{"formula": "HfGeSi2O8", "sg": "Immm", "xc": "PBEsol", "volume [Å³/atom]": 9}
{"formula": "trigonal Co₃Ni₂Pd", "sg": "P3̄m1, #164", "xc": "PBE", "volume [Å³/atom]": 12}
{"formula": "Ba2YInSe5", "sg": "Cmc21", "case": "+0.5% biaxial strain in the (001) plane", "xc": "PBEsol", "volume [Å³/atom]": 29, "experiment": "unstrained Ba2YInSe5 (Cmc21): volume = 29.37 Å³/atom (153 K, diffraction)"}
{"formula": "cubic perovskite cesium lead iodide", "xc": "LDA", "volume [Å³/atom]": 47, "experiment": "CsPbI3 (Pnma): volume = 47.46 Å³/atom (295 K, diffraction)"}